r2SCAN+D3(BJ) run on silver dicyanamide (Cmcm, No. 63) finished: volume = 13.5 Å³/atom; vs observed: AgC2N3 (Pnma): volume = 14.53 Å³/atom (diffraction)
HSE run on InGeTe₂ (R3̄m, No. 166), biaxially strained by +1.5% in the (0001) plane finished: density of states within about 0.2 eV of the Fermi level = 0.370 states/eV per atom, mean Fermi velocity = 8.536 10⁵ m/s, energy relative to the unstrained cell = 2.756 meV/atom, mean in-plane stress, positive in tension = 1.050 GPa
PBEsol+U run on Zr3VO (Pm-3m) finished: Poisson's ratio (Hill average) = 0.313, longitudinal speed of sound in a polycrystal = 5.955 km/s, transverse speed of sound in a polycrystal = 3.107 km/s, elastic Debye temperature = 402.6 K
HSE run on AlInGa₄P₄Sb₂ (P1, No. 1) finished: volume = 23.8 Å³/atom